DFT results

| compound | space group | case | theory | remark | result | observed |
|---|---|---|---|---|---|---|
| Cu2O | Pn-3m | +0.5% biaxial strain in the (001) plane | GGA-PBEsol | - | calculated direct gap E_g,dir 0.524 eV | unstrained Cu2O (cuprite, Pn-3m): band gap = 2.1 eV |
| α-germanium monotelluride | #160 | - | r²SCAN | - | volume 27.9 Å3/atom | GeTe (Fm-3m): volume = 26.81 Å³/atom (diffraction) |
| K | Im-3m | -1.6% biaxial strain in the (110) plane | GGA-PBE | - | volume 63.0 Å3/atom | unstrained K (Im-3m): volume = 72.23 Å³/atom (78 K, diffraction) |
| ordered Cd0.5Zn0.5 | #227 | - | GGA-PBEsol | doubtful: the cell is unstable against strain in DFT | C11 35.71 GPa; C12 75.74 GPa; C44 -19.77 GPa | - |